DFT results

Formula; Space group; Case; Functional; Remark; Result; expt.
zinc-blende GaAs; F-43m; -; MS2; -; cell volume per atom 23 A^3/atom; volume = 22.59 Å³/atom (diffraction)
SrPd2Ge2; I4/mmm; (100) surface, 6.5 Å film; PBEsol; -; vacuum work function 3.7 eV; -
Sb4AsTe4Br; -; neutral Sb monovacancy (site 4 of 4) in a sheet, 20-atom supercell; PBE; doubtful; vacuum work function 4.9 eV; -
rhombohedral GaAl3AsSb3; R3m, #160; (11-20) slab, 8.6 Å thin film; PBE; -; E_surf 0.5 J/m^2; -
trigonal ordered Mg0.5Zn0.5Se; P3m1, #156; (11-20) slab, 8.2 Å thin film; LDA; -; CBM depth below vacuum 4.0 eV; -
TaW; -; (010)-oriented film, approximately 9 Å thick, {110} in cubic notation, with titanium replacing the outermost tantalum; PBE; -; calculated band gap 0.0 eV; -
Ti2CN; P4/mmm; (110) surface, 6.4 Å film; PBE; -; "average nearest-neighbour interatomic distance 2.094 angstrom; extent of the slab's atomic coordinates along the surface normal 4.420 angstrom; closest atom–atom distance 2.023 angstrom"; -
NaCl-type lanthanum monoselenide; -; (110) slab, 6.3 Å thin film; PBE; -; vacuum work function 2.4 eV; -